r2SCAN+rVV10 run on scandium hafnium antimonide ScHfSb [P4/nmm] finished: modulus of rigidity = 42 GPa, E-modulus = 110 GPa
r²SCAN run on intermetallic Fe₃Ir [Fm-3m] finished: modulus of rigidity = 95 GPa, E-modulus = 249 GPa
r2SCAN+rVV10 run on intermetallic LaHfRh [P4/nmm] finished: modulus of rigidity = 20 GPa, E-modulus = 57 GPa
r2SCAN+rVV10 run on Cd2SiS4 [I-4] finished: modulus of rigidity = 21 GPa, E-modulus = 53 GPa
GGA-PBEsol run on scandium iridium telluride Sc₇Ir₂Te₂ [Imm2] finished: modulus of rigidity = 36 GPa, E-modulus = 96 GPa
r²SCAN run on pyrochlore yttrium pyrogermanate finished: modulus of rigidity = 124 GPa, E-modulus = 312 GPa
r²SCAN run on trirutile Cr₂TeO₆ finished: modulus of rigidity = 117 GPa, E-modulus = 298 GPa
r²SCAN run on intermetallic Co₃Pt₈ [C2/m] finished: modulus of rigidity = 92 GPa, E-modulus = 244 GPa
r2SCAN+D4 run on SbSiTe₃ [R-3] finished: modulus of rigidity = 13 GPa, E-modulus = 33 GPa
r²SCAN run on Ta2Fe3Be [R-3m] finished: modulus of rigidity = 109 GPa, E-modulus = 277 GPa
r2SCAN+rVV10 run on intermetallic Ac₂Cu [C2/m] finished: modulus of rigidity = 17 GPa, E-modulus = 43 GPa
r²SCAN run on δ′-NbN [P63/mmc] finished: modulus of rigidity = 213 GPa, E-modulus = 527 GPa; vs observed: NbN (hexagonal epsilon-NbN, P63/mmc): shear modulus 200.5 GPa (ceramic, 300 K, ultrasonic interferometry); NbN (hexagonal): Young's modulus 480 GPa